Calculated properties

We ran DFT (r2SCAN) on Na$_3$Li$_4$Cu$_{10}$ (P4/mmm) and found that its volume is 17.4 A^3/atom.

When YRhB4 (Cmmm) is calculated with DFT (r2SCAN), the volume is 10.2 A^3/atom.

When GaOF (Pmn2$_1$) is calculated with DFT (r2SCAN), the volume is 10.5 A^3/atom.

We ran r²SCAN+rVV10 on Tl$_2$MnVCl$_6$ (Fm-3m) and found that its volume is 24.1 A^3/atom.

We ran DFT (r2SCAN) on LiGaH4 (I41) and found that its volume is 11.0 A^3/atom.

We ran DFT (PBEsol) on potassium trichlorostannate (R3c) and found that its volume is 31.7 A^3/atom.

When La$_3$Ir$_4$Ge$_{16}$ (I4/mmm) is calculated with DFT (r2SCAN), the volume is 20.0 A^3/atom.

We ran hybrid DFT (HSE06) on Li28Te17 (I-43m) and found that its volume is 24.0 A^3/atom.

We ran r²SCAN+rVV10 on BaF$_6$ (I4$_1$/amd) and found that its volume is 16.8 A^3/atom.

We ran DFT (r2SCAN) on GaVO4 (Cmcm) and found that its volume is 11.4 A^3/atom.

We ran DFT (r2SCAN) on MgAl2 (I41/amd) and found that its volume is 17.8 A^3/atom.

In the lab, YSi2 (P6/mmm) shows a volume of 17.71 Å³/atom (diffraction). We ran DFT (PBEsol) on ThSi2-type yttrium disilicide and found that its volume is 18.7 A^3/atom.

We ran DFT (r2SCAN) on GeNbS$_4$ (Amm2) and found that its volume is 23.5 A^3/atom.

We ran r²SCAN+rVV10 on Rb$_3$GeS$_3$ (C2/m) and found that its volume is 30.6 A^3/atom.

We ran DFT (PBEsol) on Li$_3$Ca$_4$OsN$_4$ (Cmmm) and found that its volume is 15.4 A^3/atom.

When KBS$_3$ (Cc) is calculated with DFT (r2SCAN), the volume is 22.4 A^3/atom.

We ran DFT (r2SCAN) on cesium lanthanum double tungstate (R-3) and found that its volume is 19.9 A^3/atom.

When PbZn$_{11}$P$_4$I$_{12}$ (Pm) is calculated with r²SCAN+rVV10, the volume is 30.5 A^3/atom.

When CeTh$_2$O$_4$Se$_2$ (I4mm) is calculated with DFT (r2SCAN), the volume is 17.3 A^3/atom.

When tungsten ditelluride (R3m) is calculated with HSE06+D3, the volume is 23.2 A^3/atom.

When Ca$_3$PtN$_4$ (Immm) is calculated with r²SCAN+rVV10, the volume is 12.9 A^3/atom.

We ran r²SCAN+rVV10 on GaZrS$_3$ (P3m1) and found that its volume is 22.5 A^3/atom.

We ran DFT (PBEsol) on TaRuAs (F-43m) and found that its volume is 17.2 A^3/atom.

We ran DFT (r2SCAN) on BaMgTa$_2$O$_6$ (Fm-3m) and found that its volume is 13.1 A^3/atom.